{"compound": "triclinic WP12O24", "space_group": "P-1", "method": "r2SCAN meta-GGA", "total magnetic moment per atom [μ_B/atom]": 0.00}
{"compound": "hexagonal Ga2Li3N3", "space_group": "P6_3mc", "method": "HSE06 hybrid DFT", "E_form [eV/atom]": -0.51}
{"compound": "orthorhombic VNiO3", "space_group": "Cmcm", "method": "r2SCAN meta-GGA", "volume per atom [Å³/atom]": 13.5}
{"compound": "tetragonal RuB", "space_group": "I4_1md", "method": "r2SCAN meta-GGA", "volume per atom [Å³/atom]": 10.1}
{"compound": "rhombohedral CrFeO3", "space_group": "R3c", "experimental value": "CrFeO3 (alloy, R-3c): band gap 1.67 eV (diffuse reflectance at room temperature)", "method": "r²SCAN+U", "calculated VBM–CBM gap [eV]": 2.21}
{"compound": "orthorhombic AlBiBa2SeS4", "space_group": "Pnma", "method": "HSE06 hybrid DFT", "calculated VBM–CBM gap [eV]": 3.11}
{"compound": "alpha-PbO2-type SnO2", "space_group": "Pbcn", "method": "G₀W₀@r²SCAN (with r²SCAN's spin-orbit coupling added)", "smallest direct bandgap in single-shot GW (G₀W₀) with spin–orbit effects [eV]": 3.70, "calculated difference between the direct and fundamental band gaps (G0W0+SOC) [eV]": 0.00}
{"compound": "monoclinic Zn8Cd16HgMg7O32(11-2) slab", "space_group": "C2/m", "method": "r2SCAN meta-GGA", "surface energy [J/m²]": 1.03}
{"compound": "rhombohedral BiLi3O3", "space_group": "R-3", "method": "r²SCAN+rVV10", "mass density [g cm⁻³]": 5.08, "ΔE vs. competing phases [meV atom⁻¹]": 64, "E_coh [eV/atom]": 4.03}
{"compound": "monoclinic Pb5Hg7Ag2Nb2S4(001) slab", "space_group": "Pm", "method": "r2SCAN meta-GGA", "surface energy [J/m²]": 0.25}
{"compound": "tetragonal Ga2S3", "space_group": "P4_2nm", "experimental value": "Ga2S3 (Cc): density 3.7 g/cm³; Ga2S3 (monoclinic, Cc): band gap 3.05 eV (single crystal, 300 K, thermoreflectance)", "method": "HSEsol", "calculated min. direct gap [eV]": 3.33, "mass density [g cm⁻³]": 3.12, "ΔE vs. competing phases [meV atom⁻¹]": 92}
{"compound": "tetragonal Y3Si2", "space_group": "P4/mbm", "system": "N_i", "method": "r2SCAN meta-GGA", "binding energy of a single interstitial N atom [eV]": 3.13, "volume occupied by a single inserted N atom [Å^3]": 2.2, "change in the cell's net magnetic moment due to a single nitrogen interstitial [μB]": -0.97}
{"compound": "hexagonal Ga3Zr6Sc2C4Cl", "space_group": "P-6m2", "method": "r2SCAN meta-GGA", "modulus of rigidity [GPa]": 88, "Young's modulus of elasticity [GPa]": 214}
{"compound": "rhombohedral Zr5C4N(10-110) slab", "space_group": "R-3m", "method": "r2SCAN meta-GGA", "remark": "on (1 0 −1 10), with the saddle 0.08 eV below the gas", "energy barrier for dissociating gaseous NH3 on the surface (r²SCAN) [eV]": 0.00}
{"compound": "trigonal Be7HgTe8", "space_group": "P3m1", "system": "H_i", "method": "the study of a defect in HSE06 (with r²SCAN+rVV10's lattice and size correction)", "HSE06 donor ionization energy [eV]": 1.48, "acceptor transition level of the defect above the valence band maximum (HSE06) [eV]": 0.47, "min(E_T − E_V, E_C − E_T) for the deepest defect level in HSE06 [eV]": 0.47, "formation energy of interstitial H⁺ at the valence band maximum (HSE06, relative to H2 gas) [eV]": 1.61}
{"compound": "hexagonal Pt4NiCa(10-10) slab", "space_group": "P-6m2", "method": "r2SCAN meta-GGA", "remark": "on the CaPt side of (10−10), O next to Ca, H to Pt", "DFT-r2SCAN energy of side-by-side H2O dissociation products [eV]": -1.74}
{"compound": "Heusler InHfAu2", "method": "r2SCAN meta-GGA", "mass density [g cm⁻³]": 14.93, "ΔE vs. competing phases [meV atom⁻¹]": 66, "E_coh [eV/atom]": 4.34, "DOS(E_F) [per eV per atom]": 0.27}
{"compound": "Tl2Pb2S3", "space_group": "R-3m", "method": "r²SCAN+rVV10", "mass density [g cm⁻³]": 7.87, "ΔE vs. competing phases [meV atom⁻¹]": 1, "E_coh [eV/atom]": 3.44}
{"compound": "monoclinic MoBiTlO5", "space_group": "C2/m", "method": "r2SCAN meta-GGA", "volume per atom [Å³/atom]": 17.8}
{"compound": "rhombohedral Co2SeO6Te", "space_group": "R3", "method": "r²SCAN+U+rVV10", "E_form [eV/atom]": -1.14}
{"compound": "rhombohedral Ag3YTe3", "space_group": "R-3", "method": "r²SCAN+rVV10", "total magnetic moment per atom [μ_B/atom]": 0.00}
{"compound": "trigonal Ta2CSe2", "space_group": "P-3m1", "method": "r2SCAN meta-GGA", "total magnetic moment per atom [μ_B/atom]": 0.00}
{"compound": "3R-MoS2", "space_group": "R3m", "experimental value": "MoS2 (P63/mmc): formation enthalpy -276 kJ/mol", "method": "HSE06+D3", "E_form [eV/atom]": -0.97}
{"compound": "triclinic Rh2Ni17O20", "space_group": "P-1", "method": "r2SCAN meta-GGA", "maximum atomic magnetic moment μ_max [μB]": 1.58, "saturation magnetization [T]": 0.06, "energy of the lowest non-ferromagnetic order relative to the ferromagnetic state [meV per magnetic atom]": -138}